Task: estimate the DFT-r2SCAN result for tetragonal Mo2O6Ta in P42/mnm.
Answer: density ρ 7.50 g cm⁻³, energy above the lowest-energy combination of other phases 56 meV per atom, E_coh 6.41 eV atom⁻¹ and electronic density of states at the Fermi level N(E_F) 0.04 per eV per atom

Q: What does DFT-r2SCAN give for orthorhombic ordered ReGa0.5Al0.5Si in Pmma?
A: The volume per atom is 13.5 Å³/atom.

Task: estimate the r2SCAN+rVV10 result for monoclinic Al15S16Te8V in Pc.
Answer: bulk modulus 32 GPa

Task: estimate the DFT-r2SCAN result for α-MoO4Zn.
Answer: formation energy from the elements -1.98 eV atom⁻¹
Measurements on it find a formation enthalpy of -1139.7 kJ/mol.

Q: What does DFT-HSE06 give for cubic Ag4Cl2S in Fd-3m?
A: The calculated VBM–CBM gap is 1.83 eV.

Q: What does r2SCAN+rVV10 give for orthorhombic K2MgSe2 in Ibam?
A: The volume per atom is 30.3 Å³/atom.

Q: What does r2SCAN+rVV10 give for cubic BaSe2 in Pa-3?
A: The volume per atom is 37.1 Å³/atom.
Measurements on BaSe2 (C2/c) find a volume of 33.10 Å³/atom (diffraction).

Task: estimate the DFT-r2SCAN result for tetragonal Er4N4W in P4/nmm.
Answer: shear modulus of elasticity 140 GPa and Young's modulus 340 GPa

Q: What does DFT-r2SCAN give for rhombohedral Al8LuSc3 in R3m?
A: The density ρ is 3.99 g cm⁻³, the energy above the lowest-energy combination of other phases is 1 meV per atom, the E_coh is 4.30 eV atom⁻¹ and the electronic density of states at the Fermi level N(E_F) is 0.56 per eV per atom.

Task: estimate the r2SCAN+U result for orthorhombic Ge7O32UV8 in Fmm2 (remark: the magnetic order is undecided).
Answer: net spin moment 0.21 μB/atom

Q: What does r2SCAN+rVV10 give for RuIrTe4 in P21/c?
A: The density ρ is 10.01 g cm⁻³, the energy above the lowest-energy combination of other phases is 34 meV per atom, the E_coh is 4.39 eV atom⁻¹ and the electronic density of states at the Fermi level N(E_F) is 0.64 per eV per atom.

Task: estimate the DFT-r2SCAN result for the (112) surface of Ti5N2 in C2/c.
Answer: WF 4.07 eV